Compound & Space group & System & Method & Remark & Mean atomic volume [Å³ per atom] & experiment \\
\hline
MoZrSe$_4$ & P$\bar{6}$m2 & biaxial ε$_∥$ = +1%, (0001) plane & GFN1-xTB (tight binding) & doubtful: it relaxed to a cell whose proportions differ from the given one's by over 8% & 22.3 & - \\
PtNi$_3$ & Cmmm & - & PET-OMat-S (machine-learned potential) & - & 12.2 & - \\
PbZrO$_3$ & P4mm & - & LDA & - & 14.0 & PbZrO3 (Pbam): volume 14.25 Å³/atom (300 K, diffraction) \\
Ru$_8$CuAl$_7$ & I4/mmm & - & r2SCAN & - & 13.2 & - \\
Pb$_2$ZrHfO$_6$ & Pmm2 & biaxial ε$_∥$ = -2%, (001) plane & PBEsol & - & 14.0 & - \\
Co$_3$Ni$_2$Si$_{10}$ & C2/m & - & PBE & - & 12.9 & - \\
MnSn & P4/mmm & - & PBE & - & 18.7 & - \\
LaScNiO$_4$ & I4mm & - & MACE-MPA-0 (machine-learned potential) & - & 12.3 & - \\
CdZnSe2 & P-4m2 & - & Stillinger-Weber (force field) & - & 25.1 & - \\
Ta$_4$NbVN$_6$ & P$\bar{6}$ & at p = 5 GPa & r2SCAN & - & 10.9 & - \\
ordered Ga$_{0.375}$Al$_{0.625}$N & P3m1 & P3m1 atomic arrangement with 25% mixed pairs & PBEsol & - & 10.8 & - \\
Mn$_3$Al & I4/mmm & biaxial ε$_∥$ = -2%, (001) plane & r2SCAN & - & 13.1 & - \\